First-principles data

Formula, Space group, Case, Theory, Result, expt.
iridium dioxide, "P4₂/mnm, tetragonal", +1.5% uniaxial strain parallel to [001], LAK, atomic volume 11.1 Å³/atom, unstrained IrO2 (P42/mnm): volume 10.68 Å³/atom (diffraction)
Rb₂NaInI₂Cl₂, "P2/m, monoclinic", -, LDA, electron effective mass 0.55 mₑ, -
K2HgSe, Fm-3m, -, M06-SX, computed band gap E_g 2.49 eV, -
Zn3HgW2O8, P1, -, r2SCAN, unit cell dimension a 4.796 angstrom; unit-cell parameter b 6.724 angstrom; c-axis length 6.987 angstrom; mass density 7.578 g/cm³; avg. NN distance r_NN 1.900 angstrom; shortest Hg–neighbor distance in the first coordination shell 2.359 angstrom, -